Simulation summary

SrSnGeO5 (C2/c), In substituting for Ge, 1 in 4 by HSE06 → lattice constant a 7.044 Å, lattice constant b 9.415 Å, lattice constant c 7.459 Å, mean distance from the doped site to its 4 nearest neighbours 2.024 Å, change in volume per atom 3.203 %
SrCuMnSe3 (P21/m), (010) surface, 3.9 Å film by HSE06 (remark: doubtful: it includes the strain energy of another functional's geometry) → surface energy 0.27 J/m2
ordered In0.5Ga0.5N (Amm2, orthorhombic), V_{Ga}× defect (site 2 of 2), 32-atom host supercell, chemical potentials taken from the elemental phases by r2SCAN → formation energy 7.25 eV
BaGa5, (10-10) surface slab, approximately 8 Å thick by LDA → work function 4.17 eV
SrMg5P4 (11-20) (P-3m1, trigonal), film 6.3 angstroms in thickness by r2SCAN+D3(BJ)-ATM → surface energy 1.11 J/m2
CdF2 (cadmium difluoride) (P4_2/mnm, tetragonal), Ga_{Cd} defect, 1 out of 8 by vdW-DF2 (remark: doubtful: it includes the strain energy of another functional's geometry) → substitution energy 0.42 eV
MgTiCu4 (F-43m, cubic), V_{Mg}× defect, 24-atom host supercell, chemical potentials taken from the elemental phases by HSE06 (remark: doubtful: it includes the strain energy of another functional's geometry) → formation energy 1.89 eV
WMoC (Pca21) by PBEsol → formation energy -0.16 eV/atom
LuAgSn, (10-10) surface slab, t ≈ 8 Å, outermost Ag atoms replaced with Au by PBEsol → mean distance to the nearest neighbour 2.827 Å, height between the outermost atoms 6.857 Å, distance from a replaced site to the nearest atom of the rest of the film 2.733 Å
ordered Mg0.25Hg0.25Zn0.5Se (I-42m, tetragonal), I_{Se} defect, 1 out of 16 by PBEsol → computed widest gap near the Fermi level 0.840 eV, computed gap between filled and empty levels 0.000 eV
IrCu3 (P63/mmc), neutral C interstitial, 24-atom cell, Cu-rich by r2SCAN+SOC → formation energy 0.72 eV
TaPt2Se3Te3 (Cm, monoclinic) by MACE-MPA-0 (machine-learned potential) → volume 26.8 Å³/atom
NbPd5Al (P4/mmm), neutral Al interstitial, 28-atom cell, from the pure elements by r2SCAN → formation energy -0.42 eV
ZrIr2In (P4/mmm, tetragonal), V_{Zr}× defect, 32-site supercell by r2SCAN → density of states within about 0.4 eV of the Fermi level 0.334 states/eV per atom
Hf2PdAu3 (110) (P4mm, tetragonal), film 4.9 angstroms in thickness by r2SCAN+rVV10+SOC → work function 4.65 eV
YPd2Zn4 (100) (P4_2/mnm, tetragonal), film 11.0 angstroms in thickness by LDA (remark: doubtful: it includes the strain energy of another functional's geometry) → surface energy 1.79 J/m2
SrAl2H2 (11-20) (P-3m1, trigonal), film 11.3 angstroms in thickness by PBEsol → density of states within about 0.2 eV of the Fermi level 0.357 states/eV per atom
Ag2CdP2S6 (C2/c), sheet, 1 layer by HSE06+D3 → computed smallest direct gap 3.204 eV; vs expt.: bulk Ag2CdP2S6 (C2/c): band gap = 2.49 eV (298 K, diffuse reflectance)
Mn2Zn5Ga (Pbam, orthorhombic), In_{Ga} defect, 1 out of 4 by PBEsol → density of states within about 0.4 eV of the Fermi level 0.465 states/eV per atom, spin polarisation near the Fermi level -12.12 %, net spin moment of the cell 20.18 μB, largest spin moment on one atom 2.766 μB
InGaAs2 (Amm2), Se substituting for As (next to 1 As and 5 In), 1 in 24 by optB88-vdW → density of states within about 0.4 eV of the Fermi level 0.342 states/eV per atom
ordered In0.4Al0.6Sb (Imm2, orthorhombic) by PET-MAD-S 1.6 (machine-learned potential) → bulk modulus 47 GPa
ordered In0.375Ga0.625N (Cm, monoclinic), V_{Ga}× defect (site 3 of 3), 32-site supercell by r2SCAN+rVV10 → net spin moment of the cell 3 μB, largest spin moment on one atom 0.648 μB
In2SeS (P63mc), sheet, 1 layer by r2SCAN+D3(BJ) → formation energy -0.65 eV/atom
ordered CdGa4P4Se0.5S0.5 (Pm, monoclinic) by SevenNet-l3i5+D3(BJ) (machine-learned potential) → volume 21.3 Å³/atom